DFT results

rhombohedral MoScO2 (space group R-3m, #166), (11-20) surface plane, 7.6 Å thick; GGA-PBEsol; electron work function: 2.17 eV
hexagonal AlZnHf4N2 (space group P-6m2, #187), (11-20) surface plane, 6.4 Å thick; HSE; density of states within about 0.2 eV of the Fermi energy: 0.390 states/eV per atom
tetragonal InMgCa2O (space group P4/mmm, #123); GGA-PBEsol; density of states within about 0.4 eV of the Fermi energy: 0.327 states/eV per atom; highest Γ-point phonon frequency of the simulation cell: 373.0 1/cm
orthorhombic Cu2La2O5 (space group Pbam, #55), (010) surface plane, 15.6 Å thick; r²SCAN; γ_surf: 0.71 J/m2
chalcopyrite CuBS2, Ta at the Cu position, sublattice concentration 1/8; DFT-LDA (remark: doubtful: it includes the strain energy of another functional's geometry); energy of substitution: 3.33 eV
tetragonal MoGeSi (space group P4/mmm, #123), (110) surface plane, 9.2 Å thick; r²SCAN; density of states within about 0.2 eV of the Fermi energy: 0.464 states/eV per atom
tetragonal Al4Cu2Ni (space group I4/mmm, #139), neutral Ni-on-Al antisite, 28-atom simulation cell; AM05; density of states within about 0.4 eV of the Fermi energy: 0.328 states/eV per atom
monoclinic AlCsTe2 (space group C2/c, #15); HSE; theoretical energy gap: 2.83 eV
Cd3Hg2Zn3S8 (space group P3m1), neutral S vacancy (site 6 of 8), 48-atom cell; GGA-PBEsol; mean outward NN displacement Δr around the defect: 0.030 Å; maximum displacement of a host atom from its unrelaxed position: 0.730 Å
tetragonal Co2B (space group I4/mcm, #140), Ta at the Co position, sublattice concentration 1/16; r2SCAN+rVV10; energy of substitution: 0.21 eV
tetragonal TiZr4N5 (space group I4/m, #87), neutral Zr vacancy defect, 30-atom simulation cell; r²SCAN; mean outward NN displacement Δr around the defect: 0.089 Å; maximum displacement of a host atom from its unrelaxed position: 0.179 Å
rhombohedral Al3CuNi (space group R3m, #160), neutral Al vacancy defect (next to 6 Al, 3 Cu and 3 Ni), 35-atom supercell, referenced to the pure elements; r²SCAN; energy of formation: 1.72 eV
hexagonal AlRbPH (space group P6_3mc, #186), (11-20) surface plane, 4.0 Å thick; HSE03; theoretical minimum direct energy gap: 2.865 eV
trigonal TlHgRbCl6 (space group P312, #149), (11-20) surface plane, 3.4 Å thick; HSE; E_vac − E_CBM: 4.01 eV
tetragonal Ru2ScGe2 (space group I4/mmm, #139), neutral Ge vacancy defect, 25-atom simulation cell; r²SCAN; density of states within about 0.4 eV of the Fermi energy: 0.533 states/eV per atom
hexagonal Mn2HfO3 (space group P-62c, #190); DFT-LDA (remark: doubtful: it includes the strain energy of another functional's geometry); formation energy from the elements: -1.96 eV per atom
monoclinic La6SbBiAs4 (space group C2, #5); GGA-PBEsol; density of states within about 0.4 eV of the Fermi energy: 0.226 states/eV per atom; mixing enthalpy with respect to C2/m La6SbBi5 and C2/m La6SbAs5: 16.18 meV per atom
Mg3PdGa2Al3 (space group P-62m), (10-10) surface, 5.9 Å film; PET-OMat-S (machine-learned potential); γ_surf: 0.83 J/m2
tetragonal Bi2Ni2SrBa3O12 (space group P-4m2, #115); r²SCAN; theoretical energy gap: 0.00 eV
tetragonal Sn3Y5 (space group I4/mcm, #140); GGA-PBEsol; formation energy from the elements: -0.77 eV per atom; vs experimental value: Sn3Y5 (P63/mcm): formation enthalpy -582.4 kJ/mol (calorimetry)
triclinic PdMg11Ca (space group P-1, #2), neutral Mg vacancy defect (next to 2 Ca, 9 Mg and 1 Pd), 26-atom simulation cell; HSE; density of states within about 0.4 eV of the Fermi energy: 0.425 states/eV per atom
tetragonal PdCu2GeSe4 (space group I-42m, #121), Cl at the Se position, sublattice concentration 1/16; SevenNet-0 (machine-learned potential); energy of substitution: -0.26 eV
trigonal Al3GaN3As (space group P3m1, #156), neutral N vacancy defect (next to 1 Al and 3 Ga), 32-atom supercell, referenced to the pure elements; mBEEF (remark: doubtful: it includes the strain energy of another functional's geometry); energy of formation: 3.71 eV
Zr2InAl (space group I-4m2), (100) surface, 8.3 Å film; HSE12s (remark: doubtful: it includes the strain energy of another functional's geometry); γ_surf: 1.75 J/m2
orthorhombic CoTaGe (space group Pnma, #62); PET-OMat-S (machine-learned potential); volume: 14.1 Å^3/atom
orthorhombic VNbO5 (space group Pnma, #62), Hf at the vanadium position, sublattice concentration 1/4; r²SCAN; largest single-site spin moment (m_max): 0.197 μB
monoclinic AlGa2In4P7 (space group Cm, #8), neutral Al-on-P antisite (site 3 of 7), 42-atom simulation cell; r²SCAN; mean outward NN displacement Δr around the defect: 0.100 Å; maximum displacement of a host atom from its unrelaxed position: 0.144 Å
rhombohedral Sn2AgTeSe3 (space group R-3m, #166); r²SCAN; density of states within about 0.4 eV of the Fermi energy: 0.408 states/eV per atom
T′-La2CuO4 (space group I4/mmm), Co substituting for Cu, 1 in 5; GGA-PBEsol; energy of substitution: -0.18 eV
tetragonal CuPt2Ti (space group P4/mmm, #123), (110) surface plane, 11.4 Å thick; HSE; theoretical energy gap: 0.00 eV
monoclinic V4HgZn3O14 (space group C2, #5); GGA-PBEsol; hole conductivity effective mass (directional harmonic mean): 2.298 m0; median of the energy distribution of optical transitions: 5.192 eV
tetragonal Al2CaSe4 (space group I422, #97), (100) surface plane, 3.7 Å thick; WC (remark: doubtful: it includes the strain energy of another functional's geometry); γ_surf: 0.22 J/m2